[HSE] Na2Sn3O7 (Pnma): volume = 12.8 Å³ per atom
[r²SCAN] La8Ge5Se (I-4): volume = 29.1 Å³ per atom
[r²SCAN] Li3BiO4 (Pmn21): volume = 11.8 Å³ per atom
[r²SCAN] ScZr2N3 (I4/mmm): volume = 11.8 Å³ per atom
[r²SCAN] Ga3AlO6 (R-3): volume = 9.3 Å³ per atom
[r²SCAN] RbScO2 (P63/mmc): volume = 14.6 Å³ per atom [lab value: volume 14.63 Å³/atom (diffraction)]
[r2SCAN+rVV10] Pb3SnTe4 (P4/mmm): volume = 33.6 Å³ per atom
[r²SCAN] C40 HfSn2: volume = 22.2 Å³ per atom